First-principles data

zinc silicon nitride [R$\bar{3}$m, #166] / SevenNet-l3i5 (machine-learned potential) / enthalpy of formation: -0.3 eV per atom
TiW$_{3}$ [P4/mmm, #123] / PET-MAD-S 1.6 (machine-learned potential) / enthalpy of formation: -0.1 eV per atom
AlB2-type magnesium diboride / PBEsol / enthalpy of formation: -0.1 eV per atom; vs expt.: formation enthalpy -55.66 kJ/mol (calorimetry)
GeNaZn [P4/nmm, #129] / PET-OMat-S (machine-learned potential) / enthalpy of formation: -0.1 eV per atom
Ti3Sb [P63/mmc] / BLYP (remark: doubtful: it includes the strain energy of another functional's geometry) / enthalpy of formation: -0.2 eV per atom
CdTe [P63/mmc] / PBEsol / enthalpy of formation: -0.2 eV per atom; vs expt.: CdTe (F-43m): formation enthalpy -0.477 eV/atom (298 K)
Cu$_{2}$MoTi [P4mm, #99] / optB88-vdW / enthalpy of formation: 0.1 eV per atom
AsBIn$_{2}$Sb$_{2}$ [I$\bar{4}$m2, #119] / r²SCAN / enthalpy of formation: 0.1 eV per atom
Al$_{2}$As$_{2}$InP [I$\bar{4}$m2, #119] / PET-OMat-S (machine-learned potential) / enthalpy of formation: -0.4 eV per atom
ScInN2 [R-3m] / MACE-MPA-0 (machine-learned potential) / enthalpy of formation: -0.8 eV per atom
CaSb$_{2}$Sn$_{2}$ [P$\bar{3}$m1, #164] / PBE / enthalpy of formation: -0.2 eV per atom
antiperovskite OPbSr$_{3}$ / PBE / enthalpy of formation: -1.4 eV per atom